r2SCAN gives LaMnRhSi2 (I-4m2, no. 119) a volume per atom of 18 Å³/atom.
r²SCAN+rVV10 predicts that RbZn4AsP2 (P4/mmm, no. 123) has a volume per atom of 21 Å³/atom.
PBE predicts that LiCaCu2As2 (P63/mmc, no. 194) has a volume per atom of 17 Å³/atom.
r2SCAN predicts that Cu3NiO4 (P-1, no. 2) has a volume per atom of 10 Å³/atom.
PBE gives CeB3C (P4/mbm, no. 127) a volume per atom of 10 Å³/atom.
PBE predicts that CsEuI3 (Pnma, no. 62) has a volume per atom of 51 Å³/atom.
PBE gives Ni2AlSi (Fm-3m, no. 225) a volume per atom of 12 Å³/atom.
r2SCAN gives MnIrP (Pnma, no. 62) a volume per atom of 14 Å³/atom.
PBE gives Na2CoS2 (Ibam) a volume per atom of 20 Å³/atom.
r²SCAN+U predicts that Na2OsVO6 (C2/m, no. 12) has a volume per atom of 11 Å³/atom.
r2SCAN gives ScCr2Si6 (C222, no. 21) a volume per atom of 13 Å³/atom.
r2SCAN gives U2OsSi (I4/mmm, no. 139) a volume per atom of 18 Å³/atom.
r2SCAN gives Ti4MoAl5 (P4/m, no. 83) a volume per atom of 16 Å³/atom.
r²SCAN+rVV10 predicts that ZnAl2Te4 (C2/m) has a volume per atom of 32 Å³/atom.
r²SCAN+U predicts that Ni9Mo2O16 (C2/m, no. 12) has a volume per atom of 11 Å³/atom.
r2SCAN predicts that CaZrTeO6 (P312) has a volume per atom of 14 Å³/atom.
HSEsol gives NiAs-type MgTe (P63/mmc) a volume per atom of 26 Å³/atom. As measured, MgTe (P63mc) has a volume of 33.00 Å³/atom (diffraction).
r²SCAN+U gives Fe5O4F4 (R3m, no. 160) a volume per atom of 12 Å³/atom.
PBE predicts that Sc6SnB10 (P-6m2, no. 187) (non-spin-polarized) has a volume per atom of 11 Å³/atom.
r²SCAN+U gives Mn2OCl2 (I4/mmm, no. 139) a volume per atom of 20 Å³/atom.
r²SCAN+rVV10 predicts that TlBiO2 (P21/m) has a volume per atom of 20 Å³/atom.
r2SCAN gives NaCuMnSe2 (P4/nmm, no. 129) a volume per atom of 23 Å³/atom.
r2SCAN predicts that CoIrGe2 (P21/m, no. 11) (non-spin-polarized) has a volume per atom of 14 Å³/atom.
HSEsol gives LiMg2AlTe4 (I-4, no. 82) a volume per atom of 31 Å³/atom.